{"formula": "FeCo2NiB4", "sg": "Amm2", "case": "uniaxial strain ε = +2.4% along [001]", "xc": "r2SCAN", "volume [Å^3/atom]": 8}
{"formula": "GeO (germanium(II) oxide)", "sg": "Cmc21", "case": "P = 4 GPa", "xc": "LDA", "conduction-band effective mass [m₀]": 0.30}
{"formula": "NaNiMo2O8", "sg": "P2/c", "xc": "PBE+U", "largest on-site spin moment [μ_B]": 1.500}
{"formula": "3R-molybdenum diselenide", "xc": "GLLB-SC", "conduction-band effective mass [m₀]": 0.61, "measured": "MoSe2 (1H monolayer, P63/mmc): electron mass 0.8 m_e (monolayer, temperature dependence of Shubnikov-de Haas oscillation amplitude)"}
{"formula": "ordered Sn0.25Si0.25Ge0.5", "sg": "P3m1", "case": "P = 6 GPa", "xc": "MACE-MPA-0 (machine-learned potential)", "volume [Å^3/atom]": 23}
{"formula": "gamma-nickel(II) orthosilicate", "case": "NSP calculation", "xc": "PBE", "unit cell dimension a [angstrom]": 8.104, "ρ [g cm⁻³]": 5.229, "nearest-neighbor distance averaged over all atoms [angstrom]": 1.789, "measured": "Ni2SiO4 (spinel, Fd-3m): a = 8.045 Å, density 5.35 g/cm³"}
{"formula": "PbFeO2", "sg": "P4/mmm", "xc": "r2SCAN", "net magnetic moment μ [Bohr magnetons per atom]": 0.9}
{"formula": "NiPt", "sg": "P3m1", "case": "ferromagnetic (11-20) planes stacked antiferromagnetically", "xc": "PBE", "net magnetic moment μ [Bohr magnetons per atom]": 0.0, "measured": "Ni0.5Pt0.5 (alloy, Fm-3m): saturation moment per atom 0.22 μB (average moment per atom)"}
{"formula": "AgCNS", "sg": "P63mc", "xc": "PBEsol", "remark": "without LO-TO splitting", "maximum zone-center phonon frequency (no LO-TO splitting) [cm⁻¹]": 2206, "measured": "AgCNS (C2/c): highest zone-centre phonon 2150 cm⁻¹ (powder, Raman)"}
{"formula": "rock-salt TiN", "sg": "Fm-3m", "case": "+3% biaxial strain in the (110) plane", "xc": "MEAM (force field)", "remark": "without LO-TO splitting", "maximum zone-center phonon frequency (no LO-TO splitting) [cm⁻¹]": 539}
{"formula": "SrPbTi2O6", "sg": "P4mm", "xc": "PBE", "incompressibility [GPa]": 73}
{"formula": "Ru3Fe2Ge2Si", "sg": "Pbam", "xc": "PBE", "largest on-site spin moment [μ_B]": 1.690}
{"formula": "Li5TaO5", "sg": "C2/m", "xc": "HSE06@PBE", "calculated lowest direct bandgap [eV]": 5.783}
{"formula": "TaV4WC6", "sg": "P-6", "xc": "PBE", "near-Fermi-level density of states (DOS, window half-width ≈ 0.4 eV) [states/eV per atom]": 0.862}
{"formula": "ordered MoS0.5Se1.5", "sg": "P-6m2", "case": "ε_biax = -1.5% in the (0001) plane, all other strains zero", "xc": "SCAN", "conduction-band effective mass [m₀]": 0.58}
{"formula": "ZrCl4 (zirconium(IV) chloride)", "sg": "C2/c", "case": "fixed TiCl4 cell", "xc": "optB88-vdW", "calculated lowest direct bandgap [eV]": 3.184}
{"formula": "NbOsCo3Cu3", "sg": "P-4m2", "xc": "PBE", "calculated energy band gap [eV]": 0.0}
{"formula": "tetragonal PbTiO3", "sg": "P4mm", "case": "-2% biaxial strain in the (001) plane", "xc": "PBE0", "calculated lowest direct bandgap [eV]": 4.552}
{"formula": "Ga5BAs6", "sg": "P3m1", "case": "+3% biaxial strain in the (10-10) plane", "xc": "HSEsol", "remark": "doubtful: the gap is so narrow that the bands may be crossed or inverted", "calculated energy band gap [eV]": 0.1}
{"formula": "Ag6GeCrS8", "sg": "Pm", "case": "+2% (010) biaxial strain", "xc": "PET-OMAD-S (machine-learned potential)", "energy relative to the unstrained structure [meV atom⁻¹]": 3.800, "average of the two in-plane principal stresses (tension taken as positive) [GPa]": 1.456}
{"formula": "Mn2Fe2Co10NiPd", "sg": "I4/mmm", "xc": "PBE", "net magnetic moment μ [Bohr magnetons per atom]": 1.4}
{"formula": "Y2Sc3AlN6", "sg": "P3m1", "xc": "SevenNet-l3i5 (machine-learned potential)", "elastic constant C44 [GPa]": 111.6, "Poisson's ratio (Voigt–Reuss–Hill average)": 0.257, "aggregate compressional wave velocity VP [km s⁻¹]": 8.133, "vt (polycrystal) [km s⁻¹]": 4.651, "Debye temperature from elastic constants [K]": 670.1}
{"formula": "SrCaTi2O6", "sg": "Cmmm", "case": "-2% (001) biaxial strain", "xc": "RPBE+U", "volume [Å^3/atom]": 12}
{"formula": "Na2PtI6", "sg": "Fm-3m", "xc": "PBE", "volume [Å^3/atom]": 39}